Task: estimate the DFT (r2SCAN) result for SrAl2Ge2 (I4/mmm).
Answer: ρ 4.26 g cm⁻³, energy above the lowest-energy combination of other phases 78 meV/atom, cohesive energy 3.76 eV/atom and total DOS at the Fermi energy 0.12 per eV per atom

Q: What does DFT (r2SCAN) give for scandium rhenium silicide (ScRe2Si2) (Pmmn, orthorhombic)?
A: The ρ is 9.77 g cm⁻³, the cohesive energy is 5.90 eV/atom and the total DOS at the Fermi energy is 0.537 per eV per atom.

Task: estimate the hybrid DFT (HSE06) result for Lu3O4I (R-3m, rhombohedral).
Answer: theoretical minimum vertical gap between the valence and conduction bands 3.46 eV

Q: What does PBE+U linear response give for cesium copper fluoride (CsCuF3) (I4/mcm, tetragonal) (transition: Néel)?
A: The linear-response Curie–Weiss temperature ΘCW is -224 K, the energy width of the spin-wave dispersion from a linear-response (LR) calculation is 143 meV and the spin-wave velocity (linear response) is 83.6 km/s.

Task: estimate the r²SCAN+D4 result for silver iodide-IV.
Answer: ρ 6.13 g cm⁻³ and energy above the lowest-energy combination of other phases -84 meV/atom
When AgI (phase not stated) is measured, the density is 5.7 g/cm³ (298 K).

Task: estimate the DFT (r2SCAN) result for W2Re4C3 (Pbcn).
Answer: volume 12.0 A^3/atom

Q: What does DFT (PBE) give for SrCuSn2 (Cmcm)?
A: The ρ is 6.17 g cm⁻³, the energy above the lowest-energy combination of other phases is -10 meV/atom, the cohesive energy is 3.29 eV/atom and the total DOS at the Fermi energy is 0.39 per eV per atom.

Task: estimate the DFT (PBE) result for BeHF3 (P212121, orthorhombic).
Answer: formation energy per atom -2.57 eV/atom

Q: What does DFT (PBE) give for Sc2TiPt5 intermetallic (I4/mmm, tetragonal)?
A: The formation energy per atom is -0.96 eV/atom.

Q: What does r²SCAN+U give for double perovskite CrMnLa2O6?
A: The volume is 12.0 A^3/atom.

Task: estimate the r²SCAN+rVV10 result for NiSO4·H2O (C2/c, monoclinic).
Answer: site magnetic moment (max.) 1.69 μ_B, saturation magnetic polarisation Js 0.00 T and energy of the lowest non-ferromagnetic order relative to the ferromagnetic state -3 meV per magnetic atom

Task: estimate the r²SCAN+rVV10 result for rhenium manganese hydride (ReMn3H6) (R-3m, rhombohedral).
Answer: theoretical minimum vertical gap between the valence and conduction bands 0.60 eV

Task: estimate the r²SCAN+rVV10 result for potassium lead fluoride (KPbF3) (Cmcm, orthorhombic).
Answer: formation energy per atom -2.69 eV/atom

Q: What does r²SCAN+rVV10 give for actinium antimonide (AcSb2) (Cmce, orthorhombic)?
A: The magnetization M is 0.00 μ_B/atom.

Task: estimate the r²SCAN+U result for nickel manganese thorium oxide (Ni3Mn4ThO12) (Im-3, cubic).
Answer: ρ 6.76 g cm⁻³, energy above the lowest-energy combination of other phases 94 meV/atom and total DOS at the Fermi energy 0.18 per eV per atom

Q: What does DFT (r2SCAN) give for AuCd intermetallic (P2221, orthorhombic)?
A: The formation energy per atom is -0.12 eV/atom.
When AuCd (Pm-3m) is measured, the formation enthalpy is -37.8 kJ/mol.

Task: estimate the DD-r²SCANH with spin-orbit coupling result for ThPb2Si2O8 (P3, trigonal).
Answer: excess of the smallest direct bandgap over the fundamental bandgap at the DD-r2SCANH level 0.15 eV

Q: What does DFT (r2SCAN) give for lithium zinc indium phosphide (LiZnInP2) (P-4m2, tetragonal)?
A: The volume is 19.6 A^3/atom.

Task: estimate the DFT (r2SCAN) result for lutetium platinum germanide (Lu2PtGe6) (C2/m, monoclinic) (spin-restricted).
Answer: ρ 9.44 g cm⁻³, cohesive energy 4.75 eV/atom and total DOS at the Fermi energy 0.18 per eV per atom

Q: What does DFT (r2SCAN) give for CeAu4Ga2 intermetallic (I4/mmm, tetragonal)?
A: The volume is 19.1 A^3/atom.

Task: estimate the DFT (PBE) result for LiEu2CuGe2 (Imm2).
Answer: site magnetic moment (max.) 6.71 μ_B, saturation magnetic polarisation Js 0.00 T, abs(P(EF)) 0.0 % and energy of the lowest non-ferromagnetic order relative to the ferromagnetic state -15 meV per magnetic atom

Task: estimate the HSEsol result for sodium silver telluride (NaAgTe) (Pnma, orthorhombic).
Answer: formation energy per atom -0.66 eV/atom

Task: estimate the r²SCAN+D4 result for aluminum niobium bromide (AlNbBr8) (Cmcm, orthorhombic).
Answer: volume 32.7 A^3/atom

Task: estimate the r²SCAN+U result for BaMn2UO6 (Fm-3m) (remark: the magnetic order is undecided).
Answer: site magnetic moment (max.) 4.93 μ_B, saturation magnetic polarisation Js 0.65 T, abs(P(EF)) 33 % and energy of the lowest non-ferromagnetic order relative to the ferromagnetic state 1 meV per magnetic atom

Task: estimate the r²SCAN+rVV10 result for Co2Na2S2Cl (I4/mmm, tetragonal).
Answer: formation energy per atom -1.02 eV/atom

Q: What does DFT (r2SCAN) give for calcium magnesium arsenide (Ca2MgAs2) (Cmc21, orthorhombic)?
A: The volume is 25.3 A^3/atom.

Q: What does the learned potential PET-OMATPES, at its own relaxed structure and not DFT's give for manganese nickel phosphide (MnNi2P2) (P-4m2, tetragonal)?
A: The equilibrium volume V0 from a machine-learned potential is 14.94 A^3/atom, the ML-potential formation energy E_form is -0.421 eV/atom and the MLIP-predicted energy above the convex hull of competing phases is 166 meV/atom.

Task: estimate the DFT (r2SCAN) result for SrMnSb2 (Pnma).
Answer: ρ 5.61 g cm⁻³, energy above the lowest-energy combination of other phases -39 meV/atom, cohesive energy 3.30 eV/atom and total DOS at the Fermi energy 0.01 per eV per atom

Q: What does r²SCAN+rVV10 give for antiperovskite InLa3C?
A: The magnetization M is 0.00 μ_B/atom.

Q: What does DFT (PBE) give for nickel iridium boride (NiIrB) (Fdd2, orthorhombic)?
A: The ρ is 12.78 g cm⁻³, the energy above the lowest-energy combination of other phases is 1 meV/atom, the cohesive energy is 6.33 eV/atom and the total DOS at the Fermi energy is 0.65 per eV per atom.

Q: What does hybrid DFT (HSE06) give for cesium gold arsenide (Cs3Au3As2) (Cmcm, orthorhombic)?
A: The theoretical minimum vertical gap between the valence and conduction bands is 1.80 eV.

Task: estimate the DFT (r2SCAN) result for tetragonal PbTiO3 (P4mm).
Answer: theoretical electronic band gap 2.15 eV